First-principles data

When SrIn2P2 (strontium indium phosphide) (P63/mmc) is calculated with r2SCAN+rVV10, the cell volume per atom is 26.1 A^3/atom. In the lab, SrIn2P2 (P63/mmc) shows a volume of 25.86 Å³/atom (90 K, diffraction).
When Ti2GeO6 (P321) is calculated with DFT (r2SCAN), the cell volume per atom is 10.0 A^3/atom.
When Na2ZnH2Te (Imm2) is calculated with r2SCAN+rVV10, the cell volume per atom is 19.3 A^3/atom.
We ran DFT (r2SCAN) on TaMoN2 (tantalum molybdenum nitride) (P63/mmc) and found that its cell volume per atom is 10.4 A^3/atom.
When KSrSc6Au8Ge8 (P31m) is calculated with DFT (r2SCAN), the cell volume per atom is 20.4 A^3/atom.
We ran r2SCAN+rVV10 on TiGeSb6Te12 (P3m1) and found that its cell volume per atom is 32.5 A^3/atom.
We ran r2SCAN+rVV10 on Tl3LuInAlCl18 (P21212) and found that its cell volume per atom is 27.9 A^3/atom.
When CuGaGe2N4 (I-4) is calculated with DFT (r2SCAN), the cell volume per atom is 11.2 A^3/atom.